r2SCAN0 gives LiBaScP2 [No. 119] a volume of 23.6 Å³/atom.
mBEEF predicts that Mg2AuCu3 [No. 166] has a formation energy of -0.33 eV/atom.
PET-OMAD-S (machine-learned potential) predicts that 2H delafossite CuAlO2 (uniaxial strain ∥ [1-100]: -4.5%, transverse dimensions constant) has an energy relative to the unstrained cell of 20.11 meV/atom and a uniaxial stress, positive in tension of -15.02 GPa.
GGA-PBEsol predicts that Mg2AgGaSe4 [No. 121] (shear strain of +3.38% between the [100] and [001] directions) (remark: doubtful) has a mean electronic relative permittivity of 6.548 and a long-wavelength refractive index (mean over directions) of 2.559.
TASK gives MnFeCoNi [No. 119] a calculated band gap of 0.00 eV.
HISS predicts that Pt2AgGa2 [No. 164] has a lowest optical phonon at the zone centre (negative if imaginary) of 73.32 cm⁻¹.
HSE gives Mo2WRu3Ni6 [C2/m] (-2.4% biaxial strain in the (001) plane) a density of states within about 0.4 eV of the Fermi level of 0.530 states/eV per atom, an energy relative to the unstrained cell of 27.03 meV/atom and a mean in-plane stress, positive in tension of -15.40 GPa.
r²SCAN gives LiYS2 [I41/amd] (-1.6% biaxial strain in the (001) plane) an energy relative to the unstrained cell of 5.934 meV/atom and a mean in-plane stress, positive in tension of -2.975 GPa.
HISS gives Pt2CoAl3 [P4/mmm] (+1.5% uniaxial strain along [110], other dimensions held) a lowest optical phonon at the zone centre (negative if imaginary) of 48.68 cm⁻¹.
r²SCAN predicts that Na3GaP2O8 [No. 12] (remark: without LO-TO splitting) has a highest zone-center phonon of 1187 cm-1.
r2SCAN0 gives ordered Cd0.4Zn0.6O [No. 119] a calculated band gap of 2.53 eV. Experiment gives Cd0.4Zn0.6O (alloy, wurtzite, P63mc) an optical gap of 2.95 eV (direct, electrodeposited polycrystalline film, optical transmission).
GGA-PBEsol gives chalcopyrite ZnSnP2 [No. 122] ((100) plane strained biaxially by +1.6%) a lowest optical phonon at the zone centre (negative if imaginary) of 80.79 cm⁻¹, a mean lattice thermal conductivity at 300 K of 35.98 W/(m K), a lattice thermal conductivity across the c axis at 300 K of 35.17 W/(m K), a lattice thermal conductivity along the c axis at 300 K of 37.60 W/(m K) and a mean lattice thermal conductivity at 300 K with a single isotope of each element of 41.16 W/(m K). When unstrained ZnSnP2 (I-42d) is measured, the thermal conductivity is 4.2 W/(m K) (polycrystal, 300 K, flash thermal diffusivity).